DFT results

Within RPBE, orthorhombic ruthenium sesquisilicide is found to have a V/N of 14.1 A^3/atom. In experiments on Ru2Si3 (Pbcn), the volume is 13.45 Å³/atom (diffraction).
Within HSE06+D3, pyrite-type manganese ditelluride [Pa-3, #205] (remark: D3 may have made this false) is found to have a V/N of 26.4 A^3/atom. In experiments on it, the volume is 27.89 Å³/atom (diffraction).
Within HSE06+D3, IrSi3 [P63mc] is found to have a V/N of 14.6 A^3/atom. As measured, it has a volume of 13.57 Å³/atom (diffraction).
Within PBE0, Ba3MgSb2O9 [P63/mmc] is found to have a V/N of 14.3 A^3/atom. Experimentally, it has a volume of 14.21 Å³/atom (diffraction).
η-TiNi3 [P63/mmc] was studied in HSE06+D3, where its V/N equals 10.8 A^3/atom. Measurements on TiNi3 (P63/mmc) find a volume of 11.67 Å³/atom (diffraction).
Within DFT-PBEsol, perovskite dysprosium orthoferrite is found to have a V/N of 10.9 A^3/atom. In the lab, DyFeO3 (Pnma) shows a volume of 11.31 Å³/atom (293 K, diffraction).
Within optB86b-vdW, Ni2Si [Pnma] is found to have a V/N of 10.9 A^3/atom. Experiment gives it a volume of 10.92 Å³/atom (diffraction).
Within rev-vdW-DF2, Th3P4-type La3Se4 is found to have a V/N of 26.4 A^3/atom. Experiment gives La3Se4 (I-43d) a volume of 26.56 Å³/atom (diffraction).
LiClO4 (lithium perchlorate) [Pnma, #62] was studied in PET-OMATPES (a learned potential that was trained on r2SCAN), at its own relaxed structure and not DFT's, where its V/N equals 11.5 A^3/atom. In the lab, it shows a volume of 12.05 Å³/atom (diffraction).
Within RPBE, GdB6 (gadolinium hexaboride) [Pm-3m, #221] is found to have a V/N of 10.2 A^3/atom. Experimentally, it has a volume of 9.93 Å³/atom (diffraction).
Within PET-MAD (a learned potential that was trained on r2SCAN), at its own relaxed structure and not DFT's, orthorhombic GeS2 [Fdd2] is found to have a V/N of 26.8 A^3/atom. As measured, GeS2 (Fdd2) has a volume of 24.82 Å³/atom (diffraction).
Within r2SCAN-L, HfAg [P4/nmm] is found to have a V/N of 19.6 A^3/atom.